crystal; symmetry; case; experiment; theory; V/N [Å³ per atom]
half-Heusler InLiSi; -; -; -; AM05; 20.1
cubic perovskite CsHgF3; Pm-3m; -; volume 19.09 Å³/atom (diffraction); PET-OMat-S (machine-learned potential); 20.4
MoTi2; P-3m1; -; -; PET-MAD-S 1.6 (machine-learned potential); 16.4
6H-SiC; -; +0.8% uniaxial strain along [0001]; unstrained SiC (6-layer polytype, P63mc): volume 10.36 Å³/atom (diffraction); MEAM (force field); 10.4